{"compound": "NbNi3", "space_group": "P63/mmc", "method": "SCAN", "cell volume per atom [Å3/atom]": 11.9, "measured": "NbNi3 (Pmmn): volume = 12.44 Å³/atom (diffraction)"}
{"compound": "Lu2AsTe", "space_group": "R3m, No. 160", "method": "r2SCAN", "near-Fermi-level density of states (DOS, window half-width ≈ 0.2 eV) [states/eV per atom]": 0.440, "⟨vF⟩ [10⁵ m/s]": 4.394, "Drude plasma energy ħω_p averaged over directions [eV]": 3.156, "free-carrier plasma energy in the ab plane [eV]": 3.714, "intraband plasma frequency ωp (E ∥ c) [eV]": 1.516, "direction-averaged resistivity scaling figure of merit (ρ0λ) [10⁻¹⁶ Ω m²]": 23.42}
{"compound": "Li9NTe3", "space_group": "Pm-3m, No. 221", "method": "HSE06", "cell volume per atom [Å3/atom]": 17.1}
{"compound": "Mg2Zn3S2Se3", "space_group": "R3m", "method": "PET-OMAD-S (machine-learned potential)", "remark": "without LO-TO splitting", "top zone-centre optical mode [cm⁻¹]": 371}
{"compound": "Ga3AgLa2", "space_group": "P3m1, No. 156", "method": "PBEsol", "near-Fermi-level density of states (DOS, window half-width ≈ 0.2 eV) [states/eV per atom]": 0.304, "VRH shear modulus G [GPa]": 36.66, "polycrystalline Young's modulus (Hill) [GPa]": 93.29, "elastic stiffness constant C11 [GPa]": 125.9, "elastic stiffness constant C12 [GPa]": 57.30, "elastic stiffness constant C13 [GPa]": 49.34}
{"compound": "Ga2SrP2", "space_group": "R-3m, No. 166", "method": "PET-OMat-S (machine-learned potential)", "remark": "without LO-TO splitting", "top zone-centre optical mode [cm⁻¹]": 307}
{"compound": "Al3GaGd", "space_group": "Fmm2, No. 42", "method": "PBEsol+SOC", "near-Fermi-level density of states (DOS, window half-width ≈ 0.4 eV) [states/eV per atom]": 0.810, "maximum spin magnetic moment on a single atom [Bohr magnetons]": 6.692, "maximum absolute local orbital moment [Bohr magnetons]": 0.135}
{"compound": "Mg4SiGeO8", "space_group": "P3m1, No. 156", "method": "r²SCAN+D3(BJ)-ATM", "total (electronic + ionic) dielectric constant": 7.6}
{"compound": "Zn4STe3", "space_group": "Pmm2, No. 25", "method": "PBEsol", "cell volume per atom [Å3/atom]": 25.5}
{"compound": "L12 MnNi3", "space_group": "Pm-3m", "system": "+1% uniaxial strain along [110]", "method": "HSE06", "softest optical mode frequency at q = 0 (negative if unstable) [cm⁻¹]": 200.7}
{"compound": "LiAg9", "space_group": "P4/mmm, No. 123", "method": "HSE06", "remark": "doubtful: it relaxed to a cell whose proportions differ from the given one's by over 8%", "near-Fermi-level density of states (DOS, window half-width ≈ 0.2 eV) [states/eV per atom]": 0.247}
{"compound": "NiRu5", "space_group": "P-6m2, No. 187", "method": "PBEsol", "near-Fermi-level density of states (DOS, window half-width ≈ 0.2 eV) [states/eV per atom]": 0.960, "VRH shear modulus G [GPa]": 174.6, "polycrystalline Young's modulus (Hill) [GPa]": 443.3, "elastic stiffness constant C11 [GPa]": 572.3, "elastic stiffness constant C12 [GPa]": 202.5, "elastic stiffness constant C13 [GPa]": 183.4}
{"compound": "ScRbCs2F6", "space_group": "Fm-3m, No. 225", "system": "on the lattice of Cs2RbAlF6", "method": "HSE06", "theoretical min. direct gap [eV]": 9.538}
{"compound": "Ga2Cu2SeTe3", "space_group": "C2, No. 5", "system": "-3.6% biaxial strain in the (001) plane", "method": "HSE06", "cell volume per atom [Å3/atom]": 25.2}
{"compound": "ZnBeTe2", "space_group": "P3m1, No. 156", "system": "-2.25% biaxial strain in the (0001) plane", "method": "PBEsol", "cell volume per atom [Å3/atom]": 24.1}
{"compound": "Ge2O3", "space_group": "P2_1/c, No. 14", "method": "MACE-MPA-0 (machine-learned potential)", "K0 [GPa]": 97}
{"compound": "AuIn4Sb5", "space_group": "I-4, No. 82", "method": "PET-MAD-S 1.6 (machine-learned potential)", "elastic stiffness constant C44 [GPa]": 19.03, "VRH Poisson's ratio": 0.376, "polycrystalline longitudinal elastic wave velocity vl [km/s]": 3.221, "transverse wave speed cT in a polycrystalline solid [km/s]": 1.437, "Debye temperature (elastic) [K]": 149.6}
{"compound": "PbNa2Se2O8", "space_group": "R-3m, No. 166", "method": "r2SCAN", "crystal density [g/cm3]": 5.041, "average nearest-neighbor distance [Å]": 1.842, "lattice parameter along the a axis [Å]": 5.579, "cell parameter along the c axis [Å]": 19.76, "mean distance d_avg of the 10 nearest atoms from the Na site [Å]": 2.738}
{"compound": "VAlO4", "space_group": "F-43m, No. 216", "system": "at 6 GPa", "method": "r2SCAN", "cell volume per atom [Å3/atom]": 19.9}
{"compound": "Al5InAsSb5", "space_group": "P3m1, No. 156", "system": "+3% biaxial strain in the (11-20) plane, other dimensions held", "method": "HSE06", "theoretical min. direct gap [eV]": 0.818, "strain energy Es [meV atom⁻¹]": 21.09, "mean in-plane stress (negative in compression) [GPa]": 3.622}
{"compound": "MgBe7S5Se3", "space_group": "P3m1", "method": "PET-OMat-S+D3(BJ) (machine-learned potential)", "cell volume per atom [Å3/atom]": 15.9}
{"compound": "InIr2Zr", "space_group": "P4/mmm, No. 123", "method": "LDA", "near-Fermi-level density of states (DOS, window half-width ≈ 0.2 eV) [states/eV per atom]": 0.368}
{"compound": "CdSe", "space_group": "Fm-3m", "system": "-2% biaxial strain in the (001) plane", "method": "PBEsol", "crystal density [g/cm3]": 7.310, "average nearest-neighbor distance [Å]": 2.757, "min. Cd–1NN distance [Å]": 2.757, "maximum distance from Cd to its first-shell neighbors [Å]": 2.859, "lattice strain Δd/d0 of the (001) planes [%]": 1.604, "measured": "unstrained CdSe (P63mc): density = 5.74 g/cm³ (300 K)"}
{"compound": "SrPbTeO6", "space_group": "P312", "method": "PET-OMAD-S (machine-learned potential)", "remark": "without LO-TO splitting", "top zone-centre optical mode [cm⁻¹]": 640}
{"compound": "ScFe2WN", "space_group": "P4/mmm, No. 123", "method": "r2SCAN", "heat of formation [eV per atom]": -0.08}
{"compound": "Zn5SSe2Te2", "space_group": "I4mm, No. 107", "method": "vdW-DF-C09", "theoretical band-gap energy [eV]": 0.00}
{"compound": "AuCs5S2Se", "space_group": "P4/mmm, No. 123", "method": "r2SCAN", "ε∞ (isotropic average)": 3.112, "isotropically averaged refractive index n(λ → ∞)": 1.764}
{"compound": "Hg3ZnTeSe3", "space_group": "Cm, No. 8", "method": "PBEsol", "VRH shear modulus G [GPa]": 16.65, "polycrystalline Young's modulus (Hill) [GPa]": 45.06, "VRH Poisson's ratio": 0.353, "polycrystalline longitudinal elastic wave velocity vl [km/s]": 3.118, "transverse wave speed cT in a polycrystalline solid [km/s]": 1.485, "Debye temperature (elastic) [K]": 163.1}
{"compound": "NiSi2", "space_group": "Fm-3m", "system": "+3.6% biaxial strain in the (111) plane, other dimensions held", "method": "r²SCAN+rVV10", "resistivity–mean free path product in the basal plane [10⁻¹⁶ Ω m²]": 12.42, "ρλ along the c-axis [10⁻¹⁶ Ω m²]": 14.73, "strain energy Es [meV atom⁻¹]": 37.20, "mean in-plane stress (negative in compression) [GPa]": 11.51}
{"compound": "Ca3SrS4", "space_group": "P4/mmm, No. 123", "method": "PET-OMat-S (machine-learned potential)", "VRH shear modulus G [GPa]": 36.89, "polycrystalline Young's modulus (Hill) [GPa]": 90.37, "elastic stiffness constant C11 [GPa]": 101.5, "elastic stiffness constant C12 [GPa]": 39.42, "elastic stiffness constant C13 [GPa]": 22.96, "elastic stiffness constant C33 [GPa]": 119.0}
{"compound": "CuRuMo", "space_group": "I4mm, No. 107", "method": "HSE06", "near-Fermi-level density of states (DOS, window half-width ≈ 0.2 eV) [states/eV per atom]": 0.616, "⟨vF⟩ [10⁵ m/s]": 3.505}
{"compound": "Ga5P3Se3", "space_group": "Pmm2, No. 25", "method": "optB88-vdW", "harmonic mean of the directional hole effective masses [mₑ]": 0.500}